DFT results

| Compound | Symmetry | Theory | Atomic volume [Å^3/atom] | experiment |
|---|---|---|---|---|
| UNpO2F4 | Pmc21 | r2SCAN+rVV10 | 12.0 | - |
| Mg2Rh4Sn3 | R-3m, No. 166 | r²SCAN | 17.1 | - |
| LiH4BO4 (lithium tetrahydroxyborate) | I-4, No. 82 | r2SCAN+rVV10 | 7.9 | LiH4BO4 (Pbca): volume 7.76 Å³/atom (120 K, diffraction) |
| Ni2VO4F | I41/amd, No. 141 | r2SCAN+U | 12.2 | - |
| K4NaAs2 | R-3m | r2SCAN+rVV10 | 32.2 | - |
| Cs2KYF6 | Fm-3m, No. 225 | r2SCAN0 | 20.8 | volume 21.06 Å³/atom (diffraction) |
| Cs2Fe3As4 | Ibam | r²SCAN | 26.8 | - |
| Na3LiO2 | Ibam, No. 72 | r²SCAN | 13.3 | - |
| OsTa4VO3 | Amm2, No. 38 | GGA-PBE | 13.6 | - |
| ZnHfN2 | P3m1, No. 156 | GGA-PBEsol | 11.9 | - |
| LiSrP7 | P213 | r2SCANh | 26.1 | - |
| Ag2Sr3O4Br2 | I4/mmm, No. 139 | rev-vdW-DF2 | 18.4 | - |